formula & space group & system & functional & remark & result & lab value \\
\hline
rhombohedral MgAlInSnO$_6$ & No. 146 & - & PBE0 & - & calculated energy gap 5.08 eV & - \\
triclinic C$_8$H$_7$BrO$_2$ & No. 2 & at 8 GPa & rVV10 & - & volume per atom 8.1 Å³/atom & C8H7BrO2 (P-1) at ambient pressure: volume = 10.70 Å³/atom (173 K, diffraction) \\
triclinic C$_6$H$_{16}$Cu$_2$N$_2$O$_{12}$ & No. 2 & - & HSE06+D3(BJ) & - & volume per atom 9.2 Å³/atom & volume = 9.22 Å³/atom (293 K, diffraction) \\
rhombohedral La$_6$MoO$_{12}$ & No. 148 & - & HSE06 & - & formation energy from the elements -3.27 eV per atom & - \\
antiperovskite Sc$_3$InN & No. 221 & at 1.5 GPa & LAK & - & volume per atom 18.2 Å³/atom & Sc3InN (Pm-3m) at ambient pressure: volume = 17.60 Å³/atom (diffraction) \\
anti-ThCr2Si2-type Gd$_2$BiO$_2$ & - & +4.5% shear strain between [100] and [001] & PBEsol & - & electronic DOS in a window of about ±0.2 eV centered on the Fermi energy 0.140 states/eV per atom; spin polarisation in the vicinity of the Fermi level -10.86 %; maximum local spin moment 6.829 μB; energy relative to the unstrained structure 3.315 meV/atom; shearing stress (τ) 1.167 GPa & - \\
monoclinic YScNb$_3$C$_4$ & No. 8 & +2.4% biaxial strain in the (001) plane, other dimensions held & HISS & - & electronic DOS in a window of about ±0.2 eV centered on the Fermi energy 0.259 states/eV per atom & - \\
orthorhombic Pb$_2$Mg$_6$Se$_4$Te$_3$S & No. 42 & -1% biaxial strain in the (001) plane & PBEsol+D3(BJ) & - & calculated energy gap 1.28 eV & - \\
orthorhombic ScGa$_3$Al$_2$N$_6$ & No. 21 & - & r2SCAN & doubtful & directionally averaged hole effective mass (harmonic mean) 2.674 m₀ & - \\
orthorhombic Hf$_2$Ti$_2$Mn$_3$Ir & No. 47 & +1.6% biaxial strain in the (100) plane & PBEsol & - & total magnetic moment per atom 0.14 μ_B/atom & - \\
tetragonal SrPbHfNbO$_6$ & No. 129 & - & PBEsol+DMFT & - & calculated energy gap 0.00 eV & - \\
tetragonal YCu$_4$Al$_2$ & No. 139 & - & GAM & - & formation energy from the elements -0.23 eV per atom & - \\
tetragonal Cu$_8$Ga & No. 139 & - & MACE-MPA-0 (machine-learned potential) & - & formation energy from the elements -0.05 eV per atom & - \\
trigonal Zr$_3$S$_3$Se$_2$Te & No. 156 & - & vdW-DF-C09 & - & calculated energy gap 0.00 eV & - \\
MgPb3TeS2Se & P1 & at 1 GPa & vdW-DF-cx & - & directionally averaged hole effective mass (harmonic mean) 0.259 m₀ & - \\
trigonal MgMoN$_2$ & No. 156 & P3m1 order with 25% unlike pairs & PET-OMAD-S (machine-learned potential) & - & VRH shear modulus G 112.5 GPa; VRH-averaged elastic modulus E 289.7 GPa; highest phonon frequency at q = 0 for the cell used in the calculation 779.9 cm-1; energy relative to the P63/mmc ordering 411.5 meV/atom; polycrystalline Poisson's ratio ν (Hill average) 0.288; speed of sound (longitudinal, polycrystalline) 7.766 km/s & - \\
rhombohedral Sb$_4$Te$_3$ & No. 166 & +5.4% shear strain between [11-20] and [0001] & r2SCAN & - & average nearest-neighbor distance 2.998 angstrom; minimum first-shell distance around Sb 2.918 angstrom; distance from antimony to the furthest atom in its first coordination sphere 3.184 angstrom & - \\
Sn3Si5C6Ge2 & P3m1 & +1.6% biaxial strain in the (0001) plane & r²SCAN+rVV10 & - & volume per atom 15.3 Å³/atom & - \\
monoclinic Ca$_2$Al$_3$Ga$_5$ & No. 6 & - & PBEsol & - & volume per atom 19.8 Å³/atom & - \\
tetragonal CaMgSb & No. 139 & - & LDA & - & volume per atom 25.3 Å³/atom & - \\
orthorhombic InTaO$_4$ & No. 36 & - & r2SCAN & - & formation energy from the elements -2.51 eV per atom & - \\
orthorhombic Zr$_3$Nb$_3$Ir$_2$ & No. 25 & +1.12% shear strain between [100] and [001] & PBEsol+DMFT & - & calculated energy gap 0.00 eV & - \\
trigonal Ta$_3$Ru$_2$CN$_4$ & No. 156 & - & PBEsol & - & volume per atom 10.5 Å³/atom & - \\
orthorhombic LaAuO$_2$ & No. 58 & +1.5% biaxial strain in the (010) plane & optB88-vdW & doubtful & directionally averaged hole effective mass (harmonic mean) 1.053 m₀ & - \\
monoclinic ScBi$_2$AlGaN$_5$ & No. 8 & on the lattice of ScIn2AlGaN5 & PBEsol & - & electronic DOS in a window of about ±0.2 eV centered on the Fermi energy 0.104 states/eV per atom & - \\
MgYNO & Pca21 & - & HSE06 & - & calculated energy gap 1.84 eV & - \\
Mg2Au10AlGa & P-4m2 & - & SevenNet-0 (machine-learned potential) & - & formation energy from the elements -0.29 eV per atom & - \\
triclinic C$_{11}$H$_{12}$FIN$_4$O$_3$ & No. 1 & at 1 GPa & HSE06+D3(BJ) & - & calculated energy gap 3.81 eV & - \\
tetragonal CBrN & No. 107 & at 4 GPa & r2SCAN & - & calculated direct gap E$_g$,dir 4.412 eV & - \\
orthorhombic TaS$_3$ & No. 63 & - & r²SCAN+D3(BJ) & - & ρ$_{calc}$ 6.326 g/cm3; average nearest-neighbor distance 2.436 angstrom; unit cell dimension a 4.877 angstrom; b 17.87 angstrom; lattice parameter c 3.339 angstrom; average distance from the Ta site to its 8 nearest neighbors 2.540 angstrom & TaS3 (monoclinic, P21/m): density = 6.2 g/cm³ (X-ray diffraction) \\
triclinic WMo$_2$ & No. 2 & at 10 GPa & optPBE-vdW & - & volume per atom 15.5 Å³/atom & - \\
orthorhombic WMoRe$_2$Te$_8$ & No. 44 & - & LDA & doubtful: it includes the strain energy of another functional's geometry & formation energy from the elements 0.13 eV per atom & - \\